Computed values

Experiment gives Ac2O3 (P-3m1) at ambient pressure a volume of 18.16 Å³/atom (diffraction). Calculations on Ac2O3 (P-3m1) (at 4 GPa) with DFT (PBEsol) yield a volume of 17.2 Å³/atom. With r2SCAN meta-GGA, we obtain for SnAg7 (Fm-3m, no. 225) (+1.5% (111) biaxial strain) a volume of 18.3 Å³/atom. With PET-MAD-S 1.6 (machine-learned potential), we obtain for Na2Al2PoTe3 (Fmm2) a volume of 29.9 Å³/atom. Calculations on Na3IF2 (P-3m1, no. 164) with SOGGA11 yield a volume of 21.7 Å³/atom.